Calculated properties

## Al₂In₄P₃As₃ in Cm, monoclinic
DFT-PBEsol results
atomic volume: 25 Å3/atom

## W₂NbTaSSe₇ in Pm, monoclinic
PBE+D3(BJ) results
atomic volume: 20 Å3/atom

## Nb2CN in P4/mmm
DFT-r2SCAN results
atomic volume: 11 Å3/atom

## Zn3CdTe4 in P-43m
DFT-PBEsol results
atomic volume: 29 Å3/atom

## TiZrN₂O in Cc, monoclinic
SevenNet-l3i5 (machine-learned potential) results
atomic volume: 12 Å3/atom

## InN in F4̄3m, cubic
DFT-PBEsol results
atomic volume: 16 Å3/atom
experiment: InN (P63mc): volume 15.39 Å³/atom (diffraction)

## In₂BAlSb₄ in Pm, monoclinic
MACE-MPA-0 (machine-learned potential) results
atomic volume: 30 Å3/atom

## BiTlF₄ in P4̄2₁m, tetragonal
SevenNet-0 (machine-learned potential) results
atomic volume: 23 Å3/atom

## Ge₅SSeTe₃ in Cm, monoclinic
PET-OMAD-S (machine-learned potential) results
atomic volume: 24 Å3/atom

## RuZrSr₂O₆ in I4/m, tetragonal
SevenNet-0 (machine-learned potential) results
atomic volume: 13 Å3/atom

## L12 Au₃Pt
DFT (LDA) results
atomic volume: 16 Å3/atom

## Zr3NbMo2N6 in Cm
DFT-PBEsol results
atomic volume: 11 Å3/atom

## ordered Hf₀.₅Ti₀.₅Si₂ in Amm2, orthorhombic
DFT-PBE results
atomic volume: 15 Å3/atom

## chalcopyrite AgAlSe2 in I-42d
DFT (LDA) results
atomic volume: 23 Å3/atom
experiment: volume 23.83 Å³/atom (diffraction)

## Ti5NiPd2Si8 in Pm
MACE-MPA-0 (machine-learned potential) results
atomic volume: 14 Å3/atom

## NbV₂N₃ in P6̄2m, hexagonal
PET-OMat-S (machine-learned potential) results
atomic volume: 10 Å3/atom

## KNbO3 in R-3
DFT-PBE results
atomic volume: 16 Å3/atom
experiment: KNbO3 (P4mm): volume 12.98 Å³/atom (diffraction)

## rutile-type PdF2 in P42/mnm
DFT-PBE results
atomic volume: 14 Å3/atom
experiment: volume 13.64 Å³/atom (diffraction)

## β-InSe
PBE+D3(BJ) results
atomic volume: 29 Å3/atom

## zincblende AlN
revTPSS results
atomic volume: 11 Å3/atom
experiment: AlN (P63mc): volume 10.43 Å³/atom (diffraction)

## luzonite-type In₀.₇₅Ga₀.₂₅As in P4̄3m, cubic
DFT-PBEsol results
atomic volume: 27 Å3/atom

## GaN in R3̄m, rhombohedral
MACE-MPA-0 (machine-learned potential) results
atomic volume: 13 Å3/atom
experiment: GaN (P63mc): volume 11.52 Å³/atom (diffraction)

## Mg₃Au₂AgY₃ in Amm2, orthorhombic
DFT-r2SCAN results
atomic volume: 23 Å3/atom

## Ba2ZrTiO6 in Fm-3m
rigid-ion Morse (force field) results
atomic volume: 14 Å3/atom

## rhombohedral Bi
PET-OMAD-S (machine-learned potential) results
atomic volume: 34 Å3/atom
experiment: volume 35.07 Å³/atom (78 K, diffraction)

## orthorhombic tridymite (SiO₂) in C222₁, orthorhombic
revPBE+D3(BJ) results
atomic volume: 13 Å3/atom
experiment: volume 15.08 Å³/atom (diffraction)

## rock-salt PbSe in Fm-3m
PET-OMAD-S (machine-learned potential) results
atomic volume: 28 Å3/atom
experiment: volume 28.45 Å³/atom (120 K, diffraction)

## SrCaPb2Ti4O12 in I4/mmm
SevenNet-l3i5 (machine-learned potential) results
atomic volume: 12 Å3/atom

## Ta₂O₅ in Pmmn, orthorhombic
DFT-PBE results
atomic volume: 14 Å3/atom
experiment: Ta2O5 (Pmmm): volume 12.73 Å³/atom (diffraction)

## GaIn3O6 in R3
optB88-vdW results
atomic volume: 12 Å3/atom

## ScAlN2 in P-4m2
WC results
atomic volume: 12 Å3/atom

## PbSiC₂ in P4̄m2, tetragonal
DFT-PBEsol results
atomic volume: 14 Å3/atom